Crystal  Symmetry  Case  Functional  Remark  Theoretical E_gap [eV]  experiment
Ga1 Rh1 Zr4  I422  -  r2SCAN+SOC  -  0.0  -
Ga1 In1 N4 Sc2  R3m  uniaxial strain ∥ [0001]: +0.8%  HSE06  -  2.1  -
F2 K1 Rb1  Fm-3m  -  PBEsol  -  6.4  -
CaCo2SiGa  I4mm  -  HISS  -  0.0  -
C1 I1 N1  R3m  at 4 GPa  HSE06+D3  -  5.2  -
P1 Pd5 Sc1  P4/mmm  -  HSE12s+SOC  -  0.0  -
Y3Sc2GaN6  P3m1  on the lattice of Y3Sc2InN6  HSE06  -  1.3  -
CuTlSe2  I-42d  -  SOGGA11-X  -  1.3  -
CsCl-type cesium auride  Pm-3m  -  PBEsol  -  0.8  optical gap = 2.6 eV (optical absorption)
LiAgIn2S4  I-4  -  HSE12s  -  2.5  -
ZrSe2  R-3m  -  HSE06+D3(BJ)  -  0.9  ZrSe2 (1T, P-3m1): band gap = 1.1 eV
Ga1 Si1 Sr1  I4_1md  -  OFR2  -  0.0  -
Cd2 N2 S3 Se3  P1  -  HISS  -  0.0  -
V3CuAg  Cmcm  -  PBEsol  -  0.0  -
Ga1 Ni1 Sn1  F-43m  -  HSE06  -  0.0  -
B4 Ta1 Zr1  P6/mmm  superlattice with a 1 + 1 repeat  HISS  -  0.0  -
ScInAl2N4  R-3m  at 5 GPa  SCAN  -  1.9  -
O4 Pb1 Zn2  Fd-3m  -  HSEsol+SOC  -  1.1  -
Ge1 Ta2  I4/mmm  -  PBEsol  -  0.0  Ge1 Ta2 (phase not stated): band gap = 0 eV (a metal, no gap)
Eu2 O2 Se1  P-3m1  uniaxial strain ∥ [11-20]: -1%  HSE06  doubtful  0.9  -
C6 Ti5 Zr1  P4/mmm  -  HSE06  -  0.0  -
Ca1 Cu2 Pt1  R3m  -  SOGGA  -  0.0  -
Ag1 Cu1 Ge1 S2 Te1  Cm  -1.5% biaxial strain parallel to (010)  r2SCANh  -  1.1  -
chalcopyrite magnesium silicon arsenide  -  -  GLLB-SC  -  2.2  band gap = 1.83 eV